DFT results

Formula, Symmetry, Case, Theory, Atomic volume [Å³ per atom], measured
Li2Au, I4/mcm, -, PBE+D3(BJ), 16.7, -
cubic perovskite lead zirconium oxide, -, Pmmm initial structure, DFT-PBE, 14.7, "PbZrO3 (Pbam): volume = 14.27 Å³/atom (100 K, diffraction)"
ordered Ge0.125Si0.875, #12, +0.75% (010) biaxial strain, MACE-MPA-0 (machine-learned potential), 21.0, -
Sn2CO2, I-4m2, at 3 GPa, DFT-PBEsol, 13.8, -
zinc-blende InP, F-43m, -1.5% uniaxial strain along [110], DFT (LDA), 24.5, unstrained InP (F-43m): volume = 25.03 Å³/atom (diffraction)
Zn2CdMg3O6, #8, -, DFT-PBEsol, 12.5, -
NaCd3, Pm-3m, -, DFT-PBEsol, 22.0, -
Ni3Pd3GeSi2, #174, -, SevenNet-0 (machine-learned potential), 13.1, -
NiCoFe2, #123, uniaxial strain ∥ [100]: -0.75%, PET-OMat-S (machine-learned potential), 11.4, -
AgRbCsSbCl6, #216, -, MACE-MPA-0 (machine-learned potential), 31.9, -
ordered Si0.5Ge0.5O2, #14, +0.75% (001) biaxial strain, PET-OMat-S (machine-learned potential), 9.0, -
ordered Ga0.5Al0.5Sb, #115, -, DFT (r2SCAN), 29.2, -
21R-carborundum, -, -1.6% (0001) biaxial strain, Vashishta (force field), 10.1, unstrained SiC (P3m1): volume = 10.34 Å³/atom (diffraction)
Magnéli phase V5O9, -, +0.8% (001) biaxial strain, PET-OMat-S (machine-learned potential), 10.8, unstrained V5O9 (P-1): volume = 10.09 Å³/atom (diffraction)
MnSi2 (manganese disilicide), #140, -, PET-OMat-S (machine-learned potential), 12.6, -
SnCdO2, #107, -, DFT (LDA), 17.5, -
Ag2AuSn, Pmm2, -, SevenNet-0 (machine-learned potential), 19.6, -
ZnGeN2 (zinc germanium dinitride), #156, +2.4% (10-10) biaxial strain, DFT-PBE, 12.4, unstrained ZnGeN2 (Pna21): volume = 11.40 Å³/atom (diffraction)
ZrC (zirconium monocarbide), #160, -, optB88-vdW, 13.5, "ZrC (Fm-3m): volume = 12.98 Å³/atom (298 K, diffraction)"
ordered Hg0.25Zn0.75S, #156, +1.5% (0001) biaxial strain, Stillinger-Weber (force field), 21.4, -
hexagonal gallium(III) phosphide, -, -, PBE+D3, 20.9, GaP (F-43m): volume = 20.24 Å³/atom (diffraction)
breithauptite (nickel monoantimonide), #194, +2% (0001) biaxial strain, DFT-PBE, 18.1, unstrained NiSb (P63/mmc): volume = 17.22 Å³/atom (diffraction)
Cr4InAuTe8, #216, -, DFT-PBEsol, 26.5, -
Hf3Nb3C4, P3m1, at 5 GPa, DFT-PBEsol, 13.6, -